First-principles data

| compound | symmetry | expt. | functional | formation energy per atom [eV per atom] |
|---|---|---|---|---|
| Al7ZnAs8 | No. 216 | - | r²SCAN | -0.54 |
| HgPdMo4 | No. 51 | - | r²SCAN | 0.06 |
| Au21Ag12Pt2Pd | No. 164 | - | r²SCAN | -0.05 |
| Th4Ba2LiRbCO3F12 | No. 65 | - | r2SCAN+rVV10 | -3.86 |
| Sc5SiSe5 | No. 12 | - | r2SCAN+rVV10 | -1.77 |
| NiLaO2 | No. 123 | - | r²SCAN | -2.45 |
| ordered Hf0.5Ti0.5O2 | No. 13 | HfTiO4 (orthorhombic alpha-PbO2 type, disordered, Pbcn): formation enthalpy -2034 kJ/mol (powder, 298 K, oxide-melt solution calorimetry with tabulated oxide enthalpies) | r²SCAN | -3.55 |
| In2CuPd2Ti | No. 164 | - | HSE | -0.50 |